Calculated properties

Task: estimate the r2SCAN result for Mn3Zn11 (Immm).
Answer: density 7.15 g cm⁻³, formation energy with respect to competing phases 56 meV atom⁻¹, crystal binding energy relative to isolated atoms 1.88 eV/atom and electronic density of states at the Fermi level N(EF) 0.30 per eV per atom

Q: What does PBEsol give for ZrTi7N8 (Fm-3m)?
A: The formation enthalpy is -1.9 eV/atom.

Task: estimate the r2SCAN+rVV10 result for Pb2Te3 (C2/c).
Answer: modulus of rigidity (G) 14 GPa and Young's modulus 36 GPa

Q: What does r2SCAN+rVV10 give for a (150)-oriented surface of BaRhAs2 (Cmcm)?
A: The work function Φ is 3.6 eV.

Task: estimate the HSE06 result for CuAu2SbO4 (P1).
Answer: theoretical smallest direct band-gap energy Eg,dir 0.88 eV and theoretical band gap including spin-orbit coupling 0.52 eV

Task: estimate the DD-r2SCANH with spin-orbit coupling result for MgZn3S4 (P-43m).
Answer: theoretical VBM–CBM gap 4.3 eV
In experiments on Zn0.75Mg0.25S (alloy, P63mc), the band gap is 3.95 eV (film, 300 K, optical transmission).

Task: estimate the r2SCAN result for MgAg6Al3 (P21/m).
Answer: modulus of rigidity (G) 26 GPa and Young's modulus 72 GPa

Q: What does r2SCAN+rVV10 give for the (001) surface of Pd5Se4 (P21/c)?
A: The work function Φ is 5.3 eV.

Q: What does an independent-particle absorption spectrum (r2SCAN+U, shifted to HSE06's gap) give for YMoO3 (Pnma) (gap: HSE06, wavelength: 589, thickness: 500)?
A: The theoretical absorption onset offset E_onset − Eg is 0.30 eV, the refractive index at a wavelength of 589 nm is 2.35 and the birefringence at a wavelength of 589 nm is 0.105.

Task: estimate the the study of doping limits (r2SCAN, against HSE06's band edges) result for In2AsP (I-42d).
Answer: n-type Fermi-level pinning position below the conduction band edge -1.15 eV and EF − EV at the p-type doping limit -0.51 eV

Task: estimate the r2SCAN result for CaNi4B (P6/mmm).
Answer: modulus of rigidity (G) 66 GPa and Young's modulus 174 GPa

Q: What does r2SCAN+rVV10 give for Ba3Bi4 (Fdd2) (remark: with most of the surface rearranged)?
A: The flatness of the equilibrium crystal habit is 1.05.